Computed values

| crystal | space group | system | method | remark | result | experiment |
|---|---|---|---|---|---|---|
| orthorhombic In₃AlSb₄ | Pmm2, no. 25 | - | DFT-PBEsol | - | atomic volume 33 Å^3/atom | - |
| orthorhombic C₁₈Br₆ | Fdd2, no. 43 | P = 3 GPa | SevenNet-l3i5+D3(BJ) (machine-learned potential) | - | lowest q = 0 optical phonon frequency ν_opt (minus sign if imaginary) 18.26 cm⁻¹ | - |
| cubic Ba₂IrPdO₆ | Fm3̄m, no. 225 | - | CHGNet 0.3.0 (machine-learned potential) | - | lowest q = 0 optical phonon frequency ν_opt (minus sign if imaginary) -152.8 cm⁻¹ | - |
| LaInSe3 | R3m | - | rev-vdW-DF2 | - | bulk modulus B_0 32 GPa | - |
| cubic Mo₂CrMn | Fm3̄m, no. 225 | - | DFT-PBEsol | - | lowest q = 0 optical phonon frequency ν_opt (minus sign if imaginary) 141.6 cm⁻¹ | - |
| HgSnBi2 | Pm-3m | - | r2SCAN+SOC | - | theoretical E_g 0.0 eV | - |
| tetragonal WRu₄ | I4/m, no. 87 | - | DFT (LDA) | - | density of states N(E) averaged over approximately E_F ± 0.2 eV 1.024 states/eV per atom | - |
| tetragonal Pb₂HfNbSe₆ | P4/mmm, no. 123 | - | DFT-r2SCAN | - | optical reflectivity at a wavelength of 589 nm 44.87 %; 589 nm refractive index 3.171; absorption index k at 589 nm 2.368; 193 nm refractive index 1.143; absorption index k at 193 nm 1.395 | - |
| monoclinic Bi₃AsS₃ | P2₁/m, no. 11 | - | DFT-HSE06 | - | formation energy from the elements -0.2 eV/atom | - |
| monoclinic C₁₄H₂₀CuF₁₂N₂O₂ | P2/c, no. 13 | - | DFT (LDA) | - | max. atomic spin moment m_s 0.507 μ_B | - |
| hexagonal Nb₂SiC | P6₃/mmc, no. 194 | - | PET-OMAD-S (machine-learned potential) | without LO-TO splitting | highest Γ-point phonon frequency 612 cm⁻¹ | - |
| tetragonal carbon dioxide (CO₂) | P4₂/mnm, no. 136 | P = 1 GPa | HSE06+D3 | without LO-TO splitting | highest Γ-point phonon frequency 2434 cm⁻¹ | CO2 (alpha-CO2 (cubic), Pa-3): highest zone-centre phonon = 2344 cm⁻¹ (film, 65 K, infrared transmission spectroscopy) |
| Mn2FeAl | Fm-3m | - | AM05 | not the ground state | density of states N(E) averaged over approximately E_F ± 0.2 eV 1.071 states/eV per atom; average v_F 1.325 10⁵ m/s; spin polarisation near the Fermi level 51.24 %; max. atomic spin moment m_s 2.540 μ_B | - |
| monoclinic C₄H₄N₈ | P2₁/c, no. 14 | P = 1.5 GPa | HSE06+D3 | doubtful | hole eff. mass (directional harmonic avg.) 3.279 m₀ | - |
| tetragonal Pb₃Zn₃S₂Te₄ | P4mm, no. 99 | - | PET-OMat-S (machine-learned potential) | without LO-TO splitting | highest Γ-point phonon frequency 251 cm⁻¹ | - |
| O | Cmme | - | DFT (LDA) | - | total energy with respect to the C2/m structure -222.1 meV per atom | - |
| orthorhombic Ta₂Nb₃Au | Cmmm, no. 65 | - | optB88-vdW | - | theoretical E_g 0.0 eV | - |
| Pd3Mg | I4/mmm | - | RPA@r2SCAN | - | formation energy from the elements -0.5 eV/atom | - |
| rhombohedral W₃Ti₂Si₂C₇ | R3m, no. 160 | ε_[0001] = +2%, uniaxial | PET-OMat-S (machine-learned potential) | - | elastic strain energy 3.872 meV per atom; longitudinal stress in uniaxial tension (+) or compression (−) 5.275 GPa | - |
| rhombohedral PbCdSTe | R3m, no. 160 | - | SCAN | - | formation energy from the elements -0.4 eV/atom | - |
| InAl3Se4 | P63mc | - | MACE-MPA-0+D3(BJ) (machine-learned potential) | - | formation energy from the elements -0.6 eV/atom | - |
| rhombohedral PuAl₃ | R3̄m, no. 166 | ε_[112̄0] = +2.4%, uniaxial | MACE-MPA-0 (machine-learned potential) | not the ground state | elastic strain energy 3.310 meV per atom; longitudinal stress in uniaxial tension (+) or compression (−) 2.194 GPa | - |
| ScInS2 | P-3m1 | - | DFT-PBEsol | without LO-TO splitting | highest Γ-point phonon frequency 314 cm⁻¹ | - |
| trigonal InAl₅SbAs₅ | P3m1, no. 156 | P = 4 GPa | DFT-r2SCAN | - | onset of the high-absorption region (α ≥ 10/μm) 3.026 eV; optical reflectivity at a wavelength of 589 nm 29.73 %; 589 nm refractive index 3.397; absorption index k at 589 nm 0.044; 193 nm refractive index 1.409; absorption index k at 193 nm 2.752 | - |
| rhombohedral Ti₂Te₃ | R3̄, no. 148 | (101̄0) biaxial strain, ε = +3% | PET-OMat-S (machine-learned potential) | - | elastic strain energy 12.88 meV per atom; average in-plane stress (tensile positive) 2.650 GPa | - |
| rhombohedral RbYIn₂Br₆ | R3, no. 146 | - | DD-r2SCANH | - | theoretical E_g 5.2 eV | - |
| rhombohedral rubidium hexafluorobromate(V) (RbBrF₆) | R3̄m, no. 166 | - | DFT-HSE06 | - | theoretical minimum vertical band gap 5.140 eV | - |
| orthorhombic Bi₂MoO₆ | Aea2, no. 41 | - | DFT-PBEsol | - | formation energy from the elements -1.7 eV/atom | - |
| Mn3TeO8 | P2 | - | DFT-PBEsol | doubtful: the average over energy may be far from the value at the Fermi level itself, and can even change the other way | density of states N(E) averaged over approximately E_F ± 0.4 eV 0.322 states/eV per atom; spin polarisation near the Fermi level -2.78 % | - |
| orthorhombic IrCo₅Ag₂ | Amm2, no. 38 | ε_[001] = +0.5%, uniaxial | DFT-PBEsol | - | net magnetization 1.2 μB per atom | - |
| IrCo2Cu2Al | Imm2 | at 12 GPa | v2-sregTM | - | net magnetization 0.5 μB per atom | - |
| Sc4CoNi3Ga8 | Cm | - | DFT-PBEsol | - | formation energy from the elements -0.7 eV/atom | - |